Computed values

At the GGA-PBE level, YSc2Al2N5 [Cm] shows an a of 10.44 Å, a length of lattice vector b of 3.147 Å, a c of 7.747 Å, a density of 4.531 g/cm³, an average nearest-neighbor distance of 2.111 Å and a conventional unit cell angle β of 119.3 °. According to GGA-PBE, ZrTaGe2 [Pmmm] has a density of 9.554 g/cm³, an average nearest-neighbor distance of 2.714 Å, an a of 3.798 Å, a length of lattice vector b of 3.879 Å, a c of 4.925 Å and a mean distance between the germanium site and the 4 closest atoms of 2.714 Å. According to GGA-PBEsol, Ta6SnGe [Pm-3] has a theoretical band gap of 0.0 eV. According to GGA-PBE, Ge2Sb2Te5 [Cm] (-2% biaxial strain in the (001) plane) has a largest Sb–ligand distance in the first coordination shell of 3.324 Å and a (001) out-of-plane strain of 0.888 %. According to PBE+D3(BJ), VW2NbS8 [Pmm2] has a largest S–ligand distance in the first coordination shell of 2.438 Å. According to r²SCAN, GeSc2Se2Te2 [I-4m2] (+0.8% biaxial strain in the (001) plane) has a theoretical band gap of 0.3 eV. According to GGA-PBEsol, cubic BaCl2 (+0.5% uniaxial strain along [001]) (remark: doubtful) has a reciprocal of the direction-averaged inverse hole effective mass of 1.123 m₀. At the optB88-vdW level, Zn6SSe5 [Cm] shows a reciprocal of the direction-averaged inverse hole effective mass of 0.245 m₀. At the SCAN level, AlP [P-6m2] shows a V/N of 16 Å³ per atom. At the vdW-DF-C09 level, WMo3S7Se [P3m1] (-1% biaxial strain in the (0001) plane) shows a reciprocal of the direction-averaged inverse hole effective mass of 0.991 m₀. At the GFN1-xTB (tight binding) level, MoWS4 [P-6m2] (at 1 GPa) shows a theoretical direct gap Eg,dir of 1.204 eV. When Mo0.5W0.5S2 (alloy, P63/mmc) at ambient pressure is measured, the smallest direct gap is 1.86 eV (300 K, A exciton transition energy, exciton binding not added). At the r²SCAN level, LiGaSTe [Fmmm] (at 1 GPa) shows a density of 4.793 g/cm³, an average nearest-neighbor distance of 2.587 Å and a mean distance between the lithium site and the 4 closest atoms of 2.509 Å. According to GGA-PBE, β-cristobalite SiO2 [I-42d] (at 2.5 GPa) has a theoretical band gap of 6.0 eV. Experimentally, SiO2 (hexagonal, P3121) at ambient pressure has a band gap of 8.9 eV (direct). At the GGA-PBE level, a free-standing 2D crystal of W2Se3S (+2% uniaxial strain along a shortest lattice vector) shows an ionization energy of 5.2 eV. At the rVV10 level, ScB3Sb4 [Imm2] (at 3 GPa) shows a density of 5.506 g/cm³, an average nearest-neighbor distance of 2.269 Å and a mean first-shell distance at the Sb site of 2.274 Å. According to PET-OMAD-S (machine-learned potential), Cd2SeTe [P-4m2] has a c44 of 18.96 GPa. According to r²SCAN, InSb (+1.5% biaxial strain in the (001) plane) has a V/N of 36 Å³ per atom. In the lab, unstrained InSb (F-43m) shows a volume of 34.12 Å³/atom (diffraction). At the rev-vdW-DF2 level, AlVGeN [P-6m2] (at 1.5 GPa) shows a V/N of 14 Å³ per atom. At the GGA-PBEsol level, LaScB2Se6 [R-3] (on the lattice of LaScB2S6) shows a reciprocal of the direction-averaged inverse hole effective mass of 0.404 m₀. At the SevenNet-0 (machine-learned potential) level, InGaAlP3 [Cm] (remark: without LO-TO splitting) shows a maximum zone-center phonon frequency (no LO-TO splitting) of 386 cm-1. According to GGA-PBE, Co4GeSi3 [R3] (at 3 GPa) has a V/N of 11 Å³ per atom. According to GGA-PBEsol, La2Ti2O7 [Cmc21] (-2.4% uniaxial strain along [010]) has a V/N of 12 Å³ per atom. As measured, unstrained La2Ti2O7 (P21) has a volume of 12.65 Å³/atom (diffraction). According to GGA-PBEsol, HfSnTe4 [I-4] (remark: doubtful: the gap is so narrow that the bands may be inverted) has a reciprocal of the direction-averaged inverse hole effective mass of 0.475 m₀. At the GLLB-SC level, Ba2HfO4 [I4/mmm] (-3% uniaxial strain along [001], other dimensions held) shows a theoretical direct gap Eg,dir of 6.299 eV. According to GGA-PBE, Sc2GaAlO6 [R3] has a Hill-averaged shear modulus GH of 82.51 GPa, a VRH Young's modulus of 213.9 GPa, a c11 of 330.7 GPa, a c12 of 159.1 GPa and a c13 of 95.94 GPa. According to DFT-LDA, Ga2PAs [P3m1] (+3% biaxial strain in the (0001) plane) has a theoretical band gap of 0.4 eV. In experiments on unstrained Ga2PAs (alloy, F-43m), the band gap is 2.0 eV (300 K). At the PBE+D3(BJ) level, ScTaCl8 [P2] shows a Hill-averaged shear modulus GH of 6.06 GPa and a VRH Young's modulus of 15.49 GPa. According to LDA (VWN), PdCoNi [P-6m2] has a DOS within ~0.2 eV of EF of 1.365 states/eV per atom, a mean carrier speed at the Fermi energy of 2.025 10⁵ m/s, a DOS spin polarization near EF of -79.12 % and a max. atomic spin moment ms of 1.911 μB. According to rev-vdW-DF2, t-HfO2 (+1.5% biaxial strain in the (001) plane) (remark: doubtful) has a reciprocal of the direction-averaged inverse hole effective mass of 1.418 m₀. At the GGA-PBE level, Sc2O2Se [I4/mmm] shows a V/N of 15 Å³ per atom. At the rigid-ion Morse (force field) level, GeSiO4 [C2] (at 3 GPa) shows a V/N of 15 Å³ per atom. According to GGA-PBEsol, SrCaHf2O6 [Fm-3m] has a me* of 0.48 m₀.